DFT results

SnSeS in P1, (001) biaxial strain, ε = +1% by HSEsol => calculated lowest direct band-gap energy E_dir 1.590 eV
InGaAl2N4 in Pm by GW (G0W0 from PBEsol) => calculated lowest direct band-gap energy E_dir 2.789 eV
Sr2TiSnO6 in Fm-3m by GGA-PBEsol => calculated lowest direct band-gap energy E_dir 3.055 eV
HfZrTi2O8 in I-4, at the lattice parameters of HfZrGe2O8 by PBEsol+U => calculated lowest direct band-gap energy E_dir 3.888 eV
GeSi5 in Pm, under +3.6% shear between [010] and [001] by r²SCAN => calculated lowest direct band-gap energy E_dir 0.716 eV
ordered Hf0.5Zr0.5S2 in C2/m by PBE+D3(BJ) => calculated lowest direct band-gap energy E_dir 0.729 eV
rock-salt MgTe, (001) biaxial strain, ε = +0.5% by GGA-PBEsol => calculated lowest direct band-gap energy E_dir 2.186 eV; vs measured: unstrained MgTe (F-43m): band gap 3.5 eV (quoted in the Experimental column of Table 1)
BaSnZr2O6 in Amm2 by HSE06@PBE => calculated lowest direct band-gap energy E_dir 4.543 eV